Calculated properties

## ScYAl2O6 (P4/mmm, no. 123)
GGA-PBEsol results
lowest q = 0 optical phonon frequency ν_opt (minus sign if imaginary): -244.8 cm^-1
ε∞ (isotropic average): 5.545

## Nb (Im-3m)
GGA-PBE results
mean density of states in a window of roughly ±0.2 eV centred on EF: 1.538 states/eV per atom
⟨vF⟩: 5.524 10⁵ m/s
direction-averaged Drude plasma frequency: 9.100 eV
ρ × λ (directional average): 3.953 10⁻¹⁶ Ω m²
experiment: plasma energy 7.91 eV (from infrared Drude fit, optical), product of resistivity and mean free path 3.7 10⁻¹⁶ Ω m² (the empirical constant of Goodman and Kuhn)

## Na2MgGeO4 (C2/m, no. 12)
rSCAN results
calculated minimum direct energy gap: 3.480 eV

## VO (R-3m, no. 166), uniaxially strained by +1% along [0001]
GGA-PBE results
average lateral strain: -0.189 %

## Ta4NbC5 (R-3m, no. 166), uniaxially strained by -3% along [0001]
SevenNet-0 (machine-learned potential) results
strain energy per atom: 7.964 meV/atom
σ (uniaxial, tension positive): -7.474 GPa

## Ba3Mn2O8 (R-3m, no. 166), uniaxially strained by +1% along [0001]
GGA-PBEsol results
average lateral strain: -0.328 %

## Ga4SeS3 (P3m1, no. 156)
PBE+D3(BJ) results
remark: without LO-TO splitting
highest phonon wavenumber at q = 0 (without LO–TO splitting): 350 cm^-1

## ZrTiO4 (P-4m2, no. 115)
PET-OMAD-S (machine-learned potential) results
average volume per atom: 10.4 Å³/atom

## tetragonal perovskite SrHfO3
PET-MAD-S 1.6+D3(BJ) (machine-learned potential) results
average volume per atom: 13.5 Å³/atom

## ZrPtSi (F-43m, no. 216), (001) plane strained biaxially by -1.5%
GW (G0W0@LDA) results
calculated minimum direct energy gap: 2.452 eV

## monoclinic HfO2 (P21/c), -4.5% biaxial strain in the (010) plane
GGA-PBE results
average volume per atom: 11.1 Å³/atom
experiment: unstrained HfO2 (P21/c): volume 11.53 Å³/atom (diffraction)

## Ga6BSi2 (P-62m)
SevenNet-l3i5 (machine-learned potential) results
formation enthalpy: 0.28 eV/atom